First-principles data

Task: estimate the DFT (LDA) result for Mn3VIn2B4 (Cm) (remark: doubtful: it includes the strain energy of another functional's geometry).
Answer: alloy formation enthalpy from the Cmmm parent compounds Mn2InB2 and V2InB2 10.75 meV atom⁻¹

Task: estimate the HSE06+D3(BJ) result for K4Ag2AsP (Amm2) (remark: doubtful: it includes the strain energy of another functional's geometry).
Answer: alloy formation enthalpy from the Cmcm parent compounds K2AgAs and K2AgP 1.036 meV atom⁻¹

Q: What does DFT-PBEsol give for LiCuClBr (P3m1)?
A: The mean atomic volume is 21 Å³/atom.

Q: What does DFT-PBEsol give for the (100) facet of D022 vanadium trialuminide (9.4 Å film)?
A: The work function Φ is 4.5 eV.

Q: What does r²SCAN+rVV10 give for a 2D sheet of romarchite (tin(II) oxide) (2 layers)?
A: The ionization energy is 4.7 eV.
Experiment gives SnO (P4/nmm) an ionisation energy of 4.65 eV (film, p-type, measured in air, photoelectron spectroscopy in air).

Q: What does DFT-PBE give for the (111) surface of LaB6 (Pm-3m) (11.9 Å film)?
A: The work function Φ is 4.1 eV.
In experiments on the (111) surface of LaB6 (Pm-3m), the work function is 2.9 eV (single crystal, (111) face, thermionic and retarding methods).

Task: estimate the HSEsol result for a sheet of SnTe (R-3m) (2 layers) (remark: doubtful: the step to a band edge, which was taken from another method's bands, may not hold here).
Answer: computed smallest direct gap 0.447 eV
In the lab, SnTe (ferroelectric distorted rock salt, 1 unit cell thick, Fm-3m) shows a band gap of 1.5 eV (few layers, film, 0.63 nm, (001) face, 4.7 K, scanning tunneling spectroscopy).

Task: estimate the WC result for the (100) facet of θ-aluminum(III) oxide (C2/m) (22.9 Å film) (remark: doubtful: it includes the strain energy of another functional's geometry).
Answer: E_surf 1.0 J m⁻²
Measurements on Al2O3 (phase not stated) find a mean surface energy of 0.9 J/m².

Task: estimate the DFT (LDA) result for the (100) facet of TiPdSi2 (Pmn2_1) (7.8 Å film).
Answer: N(E) within ~0.2 eV of EF 0.475 states/eV per atom

Q: What does vdW-DF give for a Bi-on-Te substitution in Cd3S2Te (P3m1) (under -3% of biaxial strain in the (0001) plane (on the ordered crystal's own axes), 1 in 4) (remark: doubtful: the moment doesn't fit the electron count, so bands are partly filled on this k-mesh)?
A: The net spin magnetization integrated over the cell is 0.662 μ_B and the largest atomic spin magnetic moment is 0.290 μ_B.

Task: estimate the HSE03 result for the (10-10) facet of wurtzite cadmium(II) telluride (P6_3mc) (4.0 Å film).
Answer: electron affinity (EA) 3.3 eV
In experiments on CdTe (zinc blende, F-43m), the electron affinity is 4.3 eV.

Task: estimate the DFT-PBEsol result for Be2Mg3O5 (Imm2).
Answer: mean atomic volume 10 Å³/atom

Q: What does rVV10 give for the (100) facet of ordered W0.5Mo0.5 (Cmmm) (11.1 Å film)?
A: The N(E) within ~0.2 eV of EF is 0.912 states/eV per atom.

Q: What does PET-MAD-S 1.6 (machine-learned potential) give for a neutral B interstitial defect in Nb8CN7 (P-3m1) (32-atom cell, from the pure elements)?
A: The E_f is 5.1 eV.

Task: estimate the PET-OMAD-S (machine-learned potential) result for the (11-20) surface of BaCd2P2 (P-3m1) (6.7 Å film).
Answer: E_surf 0.7 J m⁻²

Q: What does DFT (LDA) give for a 2D sheet of tetragonal bismuth(III) oxyiodide (1 layer)?
A: The average electron effective mass is 0.18 m0.

Q: What does DFT-PBE give for an O-on-N substitution (next to 2 Hf and 4 Zr) in ordered Hf0.5Zr0.5N (C2/m) (6.25% O)?
A: The a is 10.71 Å, the length of lattice vector b is 3.222 Å, the unit cell dimension c is 5.617 Å, the mean distance between the dopant and its 6 nearest neighbours is 2.366 Å and the ΔV_atom/V_atom is 0.178 %.

Q: What does DFT-PBEsol give for ferroelectric lithium metatantalate?
A: The mean atomic volume is 10 Å³/atom.
As measured, it has a volume of 10.57 Å³/atom (293 K, diffraction).

Q: What does DFT-PBEsol give for Cu2InAlO4 (P-3m1)?
A: The average electron effective mass is 0.52 m0.

Q: What does hybrid DFT (HSE06) give for a (101) thin film of lithium magnesium nitride (about 12 Å thick, with K for the outermost Li)?
A: The computed VBM–CBM gap is 0.4 eV.

Task: estimate the DFT-PBE result for the (100) facet of Mn2FeGe (Ama2) (8.3 Å film).
Answer: net spin moment 1.5 μB per atom

Task: estimate the DFT-PBE result for a Se-on-As substitution in Al2In2PAs2Sb (Pmm2) (25% Se).
Answer: a 4.259 Å, length of lattice vector b 8.608 Å, unit cell dimension c 6.038 Å, mean distance between the dopant and its 4 nearest neighbours 2.698 Å and ΔV_atom/V_atom 2.084 %

Task: estimate the DFT-PBE result for InGaAl2P2N2 (Pm).
Answer: computed VBM–CBM gap 0.0 eV

Q: What does r²SCAN+rVV10 give for a 2D sheet of WSeTe (R3m) (3 layers) (remark: doubtful: the gap is so narrow that the bands may be crossed or inverted)?
A: The computed smallest direct gap is 0.157 eV.